[LDA] NaAlSi [P4/nmm], biaxial ε∥ = +1.5%, (001) plane: DOS within ~0.2 eV of EF = 0.138 states/eV per atom, E_strain = 2.860 meV/atom, mean in-plane stress (negative in compression) = 1.583 GPa
[WC] fluorite-type CoSi2 [Fm-3m], +1% biaxial strain in the (001) plane: DOS within ~0.2 eV of EF = 0.344 states/eV per atom, average electron speed at the Fermi level = 7.452 10⁵ m/s
[PBE+SOC] TaCdSe2 [P-6m2]: DOS within ~0.2 eV of EF = 0.600 states/eV per atom, average electron speed at the Fermi level = 4.069 10⁵ m/s
[rVV10] Ge2V2Te5 [P-3m1], biaxial ε∥ = -0.5%, (0001) plane: DOS within ~0.2 eV of EF = 0.846 states/eV per atom, spin polarisation near the Fermi level = 95.03 %, largest on-site spin moment = 2.022 Bohr magnetons, E_strain = 0.420 meV/atom, mean in-plane stress (negative in compression) = -0.346 GPa
[PBE] IrAg [Cmmm], keeping the CoAg lattice: DOS within ~0.2 eV of EF = 0.973 states/eV per atom, average electron speed at the Fermi level = 4.213 10⁵ m/s
[BLYP] PtPdNi2Ge4 [Pm]: DOS within ~0.2 eV of EF = 0.316 states/eV per atom
[PBE] Fe4GaAlB4 [Cmmm], alternating spin-up and spin-down (001) planes: DOS within ~0.2 eV of EF = 0.564 states/eV per atom, largest on-site spin moment = 1.409 Bohr magnetons, total energy with respect to the ferromagnetically initialised solution = 42.97 meV per Fe atom
[PBEsol] Hf2Zr2CN3 [R3m], +2% strain applied along the [0001] axis: DOS within ~0.2 eV of EF = 0.276 states/eV per atom, E_strain = 5.209 meV/atom, uniaxial stress σ (positive in tension) = 7.316 GPa
[optB88-vdW] HfNbCSi [R3m]: DOS within ~0.2 eV of EF = 0.734 states/eV per atom, average electron speed at the Fermi level = 3.248 10⁵ m/s
[r2SCAN] BaHfInSi2 [Cmmm]: DOS within ~0.2 eV of EF = 0.346 states/eV per atom
[LDA] Sr2TiMnO6 [P4/mmm] (remark: not the ground state; doubtful): DOS within ~0.2 eV of EF = 0.115 states/eV per atom, spin polarisation near the Fermi level = 87.72 %
[PBE] ordered W0.875Mo0.125 [P-4m2], +0.8% strain applied along the [001] axis: DOS within ~0.2 eV of EF = 0.327 states/eV per atom, E_strain = 1.620 meV/atom, uniaxial stress σ (positive in tension) = 4.112 GPa
[PBE] rock-salt copper monoxide, keeping the NiO lattice (remark: doubtful): DOS within ~0.2 eV of EF = 0.741 states/eV per atom, modulus of elasticity (Hill average) = 112.0 GPa, elastic stiffness c11 = 240.8 GPa, elastic stiffness c12 = 181.0 GPa, Poisson's ratio νH in the Hill approximation = 0.407, longitudinal sound speed in the polycrystalline material = 5.996 km s⁻¹; vs lab value: unstrained CuO (C2/c): Young's modulus 125 GPa (polycrystal, measured elastic data extrapolated to full density), Poisson's ratio 0.31 (polycrystal, measured elastic data extrapolated to full density)
[revPBE+SOC] hcp lanthanum metal [P63/mmc]: DOS within ~0.2 eV of EF = 1.714 states/eV per atom, average electron speed at the Fermi level = 3.771 10⁵ m/s
[PBEsol] 6R-CaSi2 [R-3m], started as R-3m (form 2): DOS within ~0.2 eV of EF = 0.176 states/eV per atom, intraband plasma frequency ωp (isotropic average) = 2.941 eV, Drude plasma energy ħω_p along the c axis = 2.369 eV, (ρλ)_avg over directions = 37.66 10⁻¹⁶ Ω m², ρλ figure of merit for basal-plane transport = 31.11 10⁻¹⁶ Ω m², c-axis resistivity–mean free path product = 65.06 10⁻¹⁶ Ω m²
[r2SCAN] CuLi2Sb [Fm-3m], keeping the NaLi2Sb lattice: DOS within ~0.2 eV of EF = 0.348 states/eV per atom, average electron speed at the Fermi level = 5.288 10⁵ m/s, largest on-site spin moment = 0.000 Bohr magnetons
[vdW-DF] Ag2In [P63/mmc]: DOS within ~0.2 eV of EF = 0.269 states/eV per atom
[LDA] MoReS2Te2 [P-6m2]: DOS within ~0.2 eV of EF = 0.351 states/eV per atom
[PW91] TiSe2 (titanium(IV) selenide), free-standing 2D crystal: DOS within ~0.2 eV of EF = 0.304 states/eV per atom
[PBE] TiVCu3Pb3 [P4mm]: DOS within ~0.2 eV of EF = 0.781 states/eV per atom, spin polarisation near the Fermi level = 38.00 %, largest on-site spin moment = 2.007 Bohr magnetons
[r2SCAN] Cr2Nb4C3 [P-3m1] (remark: doubtful): DOS within ~0.2 eV of EF = 0.618 states/eV per atom
[PBE] TaTiSi2 [P21/m], keeping the HfTiSi2 lattice: DOS within ~0.2 eV of EF = 0.579 states/eV per atom
[PBEsol] RuB2 (ruthenium diboride) [Pmmn], biaxial ε∥ = +0.8%, (001) plane: DOS within ~0.2 eV of EF = 0.217 states/eV per atom, E_strain = 2.207 meV/atom, mean in-plane stress (negative in compression) = 5.004 GPa
[PBE] ScBi (scandium monobismuthide) [Fm-3m]: DOS within ~0.2 eV of EF = 0.195 states/eV per atom, average electron speed at the Fermi level = 6.559 10⁵ m/s